1. InAlAsSb in R3m, neutral Al_Sb defect, supercell of 28 atoms: GGA-PBE mean outward relaxation of the nearest neighbours around the defect -0.095 Å, greatest distance moved by any host atom 0.180 Å
2. Fe2Co3 in I4/mmm, neutral V_Co defect (14-fold site), Fe-rich limit, 25-atom supercell: MACE-MPA-0 (machine-learned potential) E_form 1.49 eV
3. B1 barium telluride: GGA-PBEsol volume per atom 42.0 Å³/atom; vs lab value: volume = 42.62 Å³/atom (diffraction)
4. ScGa2AlN4 in P-42m, C_N defect, x_C = 12.5%: GGA-PBEsol total magnetization of the cell 1 μB, largest local magnetic moment (spin contribution) 0.346 μB
5. MoReS4 in C2/m: PBE+D3(BJ) volume per atom 17.0 Å³/atom
6. PbGeSe2 in I4_1/amd: LDA (VWN) (remark: doubtful: it includes the strain energy of another functional's geometry) enthalpy of mixing ΔH_mix from the I4/mmm end members PbSe and GeSe 53.29 meV atom⁻¹
7. ZrSiC2 in P63mc, (11-20) surface, 8.3 Å film: GGA-PBE surface formation energy 1.07 J m⁻²
8. Ge3H, two-dimensional structure: GGA-PBEsol E_vac − E_CBM 4.02 eV